Hg2ZnSe2Te in I-4m2 / Stillinger-Weber (force field) / lowest zone-centre optic mode frequency (negative when imaginary) 47.40 cm^-1
Ni9Sn2Zn in P4/mmm, No. 123, keeping the Ni9ZnGa2 lattice / PBEsol / magnetization M 0.11 μ_B/atom
AgBrOPb in P4/nmm, No. 129, at 4 gigapascals / rVV10 / atomic volume 23.3 Å³/atom
Sc2CoGaGe in C2/m, -4.5% uniaxial strain along [100] / r²SCAN / mean density of states in a window of roughly ±0.2 eV centred on EF 0.567 states/eV per atom / E_strained − E_unstrained 17.20 meV atom⁻¹ / applied uniaxial stress (σ > 0 for tension) -7.256 GPa
IrNi2Cu2Al5 in P4mm / r²SCAN / density ρ 7.567 g/cm^3 / mean nearest-neighbour distance 2.515 Å / unit cell dimension a 2.941 Å / cell parameter along the c axis 14.50 Å / avg. NN distance at the Ir site (8 neighbors) 2.582 Å
N2Sc4Te3 in Pnma, No. 62, -3% uniaxial deformation along [100] / r²SCAN / calculated band gap 1.29 eV
Ca3O7Sc2 in I4/mmm, No. 139, keeping the Ba3Sc2O7 lattice / WC (remark: doubtful: the average over energy may be far from the value at the Fermi level itself, and can even change the other way) / mean density of states in a window of roughly ±0.4 eV centred on EF 0.955 states/eV per atom
AsBa2O6Ta in Fm-3m, No. 225 / r²SCAN / atomic volume 14.3 Å³/atom
CrInTe4 in P2/m, -3% uniaxial strain along [010] / HSE06 (remark: doubtful: it relaxed to a cell whose proportions differ from the given one's by over 8%) / atomic volume 29.5 Å³/atom
tetragonal copper cadmium germanium selenide / r²SCAN0 / calculated band gap 1.76 eV; vs observed: band gap = 1.29 eV (300 K)
MgPb4SSe4 in I4/m, No. 87, (001) in-plane biaxial strain of -1% / HSE06 / calculated band gap 1.29 eV
O6Sn2TaTi in Fm-3m, No. 225 / HSE06 / calculated band gap 0.00 eV
Al3Zn2 in P-3m1, No. 164 / HSE06 / atomic volume 17.8 Å³/atom
ordered PtGeTe0.5Se0.5 in P21, No. 4, -2% uniaxial deformation along [010] / evGW0@r²SCAN / calculated band gap 0.92 eV
B4Mn3 in Immm, No. 71 / PBEsol / mean density of states in a window of roughly ±0.2 eV centred on EF 0.629 states/eV per atom / DOS spin polarization near EF 17.73 % / maximum local spin moment 1.639 Bohr magnetons; vs observed: ordered moment = 2.92 μB (for Mn, the larger of two Mn sites' saturated moments, by neutron diffraction)
Ga5InN6 in Pmm2, No. 25 / PET-OMat-S (machine-learned potential) / θD from elastic constants 563.2 K
Au2TiZn in P4/mmm, No. 123 / LDA (VWN) / magnetization M 0.00 μ_B/atom
Au3Sn in Fm-3m, No. 225 / HSE06 (remark: doubtful: it includes the strain energy of another functional's geometry) / enthalpy of formation 0.00 eV/atom
Hf3O9Pb2Sn in P4/mmm, No. 123 / r²SCAN / atomic volume 13.9 Å³/atom
CaCoGe in P4/nmm / HSE12s / mean density of states in a window of roughly ±0.2 eV centred on EF 0.347 states/eV per atom / Hill-averaged shear modulus GH 47.28 GPa / E_VRH 112.5 GPa / C11 177.6 GPa / C12 16.47 GPa / C13 37.08 GPa
NiPdSi in P4/nmm, No. 129 / MACE-MPA-0 (machine-learned potential) / C44 39.71 GPa / Poisson's ratio (Hill) 0.356 / speed of sound (longitudinal, polycrystalline) 5.358 km/s / polycrystalline transverse sound velocity 2.534 km/s / θD from elastic constants 351.0 K
AlMn3Nb2 in P4/mmm, No. 123 / r²SCAN-L (remark: doubtful: it includes the strain energy of another functional's geometry) / enthalpy of formation -0.14 eV/atom
Cd2Mg4S3Se3 in P3m1, No. 156 / r²SCAN / C13 37.44 GPa / C33 90.42 GPa / C44 15.65 GPa / Poisson's ratio (Hill) 0.351 / speed of sound (longitudinal, polycrystalline) 4.693 km/s / polycrystalline transverse sound velocity 2.251 km/s
CsKNa2Mg4As4 in I4mm / PET-OMAD-S (machine-learned potential) / lowest zone-centre optic mode frequency (negative when imaginary) 63.49 cm^-1
ordered Ca2IrCoAl0.5Ga0.5 in C2, No. 5 / optPBE-vdW / calculated band gap 0.00 eV
TaNb6WC4 in P3m1, at 2 GPa / MS0 / mean density of states in a window of roughly ±0.4 eV centred on EF 0.387 states/eV per atom
Ag2Tl in Cmcm, No. 63 / HSE06 / compression modulus 50 GPa
CuEu4PdZn2 in P-6m2, No. 187 / BEEF-vdW / magnetization M 3.79 μ_B/atom
C4H4TlI3N2 in P-1, No. 2, +0.75% uniaxial deformation along [010] / PBE0+SOC / calculated minimum direct band gap 3.449 eV
diniobium nitride (Nb2N) in I41/amd, No. 141 / r²SCAN / enthalpy of formation -0.96 eV/atom; vs observed: Nb2N (hexagonal, P63/mmc): formation enthalpy = -61.1 kcal/mol
Co4TaTi3 in R-3m, No. 166 / PET-OMat-S (machine-learned potential) / atomic volume 13.5 Å³/atom
Bi4LiNb3O14 in C2/c, No. 15 / LDA / directional harmonic mean hole mass ⟨1/mh*⟩⁻¹ 1.265 m₀